r2SCAN0 predicts that Bi2Si3O9 (P63/m, #176) has a cell volume per atom of 13.6 Å³/atom.
r2SCAN+rVV10 predicts that Tl3(CO3)F (P63/m, #176) has a crystal density of 8.14 g/cc, an energy relative to competing phases of 2 meV per atom and a cohesive energy of 4.40 eV per atom.
r2SCAN gives Ba2NiScAsO3 (P4/nmm, #129) a crystal density of 5.89 g/cc, an energy relative to competing phases of -37 meV per atom, a cohesive energy of 5.57 eV per atom and a DOS at the Fermi level of 0.21 per eV per atom.
r2SCAN+rVV10 predicts that CaTl2Bi (P4/mmm, #123) has a cell volume per atom of 29.3 Å³/atom.
r2SCAN predicts that AuMo6Se8 (R-3, #148) has a magnetic moment per atom of 0.00 μB per atom.
r2SCANh predicts that Ag4SnSe5 (I4/m, #87) has a cell volume per atom of 21.8 Å³/atom.
GW (G0W0 from r2SCAN) gives hexagonal cadmium(II) telluride (start: r²SCAN) a calculated electronic band gap of 1.85 eV. Experimentally, CdTe (P63mc) has a band gap of 1.47 eV (film, UV-Vis absorption).
r2SCAN gives a (20-21)-oriented surface of molybdenum mononitride (MoN) (P63/mmc, #194) a surface energy γ of 2.20 J/m².
r2SCAN+rVV10 predicts that a Cu3SbTe4(213) slab (I-42m, #121) has a surface energy γ of 0.46 J/m².
DD-r2SCANH with spin-orbit coupling predicts that Zn5Te4S (Imm2) has an excess of the smallest direct bandgap over the fundamental bandgap at the DD-r2SCANH level of 0.00 eV.
r2SCAN gives disodium tellurate (Na2TeO4) (Pbcn, #60) a shear modulus G of 35 GPa and a modulus of elasticity in tension of 90 GPa.
r2SCAN predicts that NaYMgWO6 (P21, #4) has a magnetic moment per atom of 0.00 μB per atom.
r2SCAN gives Sm2Ir3Ga9 (Cmcm) a bulk modulus B0 of 139 GPa.
RPBE predicts that Cu2Ag (I4/mmm) (remark: on (001)) has a RPBE electric double-layer capacitance of 17.2 μF/cm² and a PZC (RPBE) of -0.60 V.
HSE06 gives ThGeO4 (I41/a) a calculated electronic band gap of 6.02 eV.
r2SCAN predicts that Zr4Fe2N (Fd-3m) has a magnetic moment per atom of 0.00 μB per atom.